DFT results

formula; space group; case; theory; volume per atom [Å3/atom]; experimental value
ZnB2O4; C2/c; -; HISS; 8; -
CGe4; R3m; (0001) plane strained biaxially by +1%; GFN1-xTB (tight binding); 20; -
GaIn3Te6; R3; -; PBEsol; 31; -
AlGa3NSb3; Pmm2; -; PBEsol; 23; -
zinc-blende ZnS; F-43m; -1% uniaxial strain along [001]; PET-OMat-S (machine-learned potential); 20; unstrained ZnS (F-43m): volume 19.09 Å³/atom (diffraction)
Ti2Ru2C3N; Cmmm; -; HSE06; 10; -
SrMgBeN2; I4mm; -; r2SCAN; 15; -
Hf2NbN3; Immm; -; PBEsol; 11; -
N3Nb2Ta; P-62c; -; LDA; 11; -
NiTa3W2; P4/mmm; -; r2SCAN+rVV10; 16; -
Nb3TiCN2; Immm; -; r2SCAN; 12; -
AuCaSnZn2; I4mm; -; r2SCAN+SOC; 21; -